Calculated properties

BaGaHSi (P3m1, No. 156) by HSE06 hybrid DFT → calculated min. direct gap 1.54 eV
O2Zr (C2/m, No. 12) by HSE06 hybrid DFT → calculated min. direct gap 6.30 eV [measured: O2Zr (monoclinic, P21/c): smallest direct gap 5.3 eV (electron energy loss spectroscopy)]
Cs2F4Mn (I4/mmm, No. 139) by r2SCANh → calculated min. direct gap 4.75 eV, density 4.81 g/cc
Ag2Br6Pd (P-31c, No. 163) by HSE06 hybrid DFT → calculated min. direct gap 0.93 eV